DFT results

1. monoclinic Rh2NiAg3 (C2/m, No. 12): r2SCAN+rVV10 net magnetization 0.37 μ_B/atom
2. trigonal W2VS5Te (P3m1, No. 156), on the lattice of W2ZrS5Te: rVV10 net magnetization 0.09 μ_B/atom
3. orthorhombic FeNi7B4 (Cmm2, No. 35): PBEsol+SOC net magnetization 0.15 μ_B/atom
4. hexagonal PrNi5 (P6/mmm, No. 191): PBEsol net magnetization 0.15 μ_B/atom
5. trigonal NiAgB2F8 (P-3m1, No. 164): PBEsol net magnetization 0.09 μ_B/atom
6. tetragonal dimanganese nitride (P42/mnm, No. 136): PBEsol net magnetization 1.14 μ_B/atom
7. trigonal Ho2CN2O2 (P-3m1, No. 164), at 5 GPa: PBEsol net magnetization 1.14 μ_B/atom
8. hexagonal FeCoZn (P63/mmc, No. 194): PBEsol net magnetization 1.13 μ_B/atom
9. orthorhombic SrLaVO4 (Fmm2, No. 42): PBEsol (remark: doubtful: it relaxed to a cell whose proportions differ from the given one's by over 8%) net magnetization 0.26 μ_B/atom
10. hexagonal chromium monoxide (P-62m, No. 189): r2SCAN (remark: not the ground state) net magnetization 1.81 μ_B/atom
11. trigonal CoIr2In3 (P-3m1, No. 164), on the lattice of CoNi2In3: HSE06 net magnetization 0.26 μ_B/atom
12. tetragonal Ta4RuFe3 (P4/mmm, No. 123): mBEEF net magnetization 0.50 μ_B/atom
13. cubic CaFe3O4 (Pm-3m, No. 221), spins up-up-down: HSE06 net magnetization 0.50 μ_B/atom
14. L12 CoPt3, +1% uniaxial strain along [001], other dimensions held: WC net magnetization 0.69 μ_B/atom; vs expt.: unstrained Co0.25Pt0.75 (Pm-3m): saturation moment per atom = 0.7 μB
15. monoclinic RuCo4Ni3 (C2/m, No. 12): PBEsol net magnetization 1.07 μ_B/atom
16. tetragonal Mg2Sc2Co (I4/mmm, No. 139): LAK (remark: doubtful: it relaxed to a cell whose proportions differ from the given one's by over 8%) net magnetization 0.21 μ_B/atom